Computed values

When CoSi2 in C2/m is calculated with GGA-PBEsol, the formation energy from the elements is -0.46 eV/atom. Measurements on CoSi2 (Fm-3m) find a formation enthalpy of -24.6 kcal/mol (298 K).
We ran PET-OMat-S (machine-learned potential) on zinc blende AlAs in F-43m (-3% (001) biaxial strain) and found that its V/N is 22.8 Å³ per atom. In the lab, unstrained AlAs (F-43m) shows a volume of 22.67 Å³/atom (diffraction).
When V7Mo in P4/mmm is calculated with SevenNet-0 (machine-learned potential) (remark: without LO-TO splitting), the highest-frequency Γ mode without LO–TO splitting is 200 1/cm.
We ran GGA-PBEsol on SrGeH6 in R-3m and found that its formation energy from the elements is -0.08 eV/atom.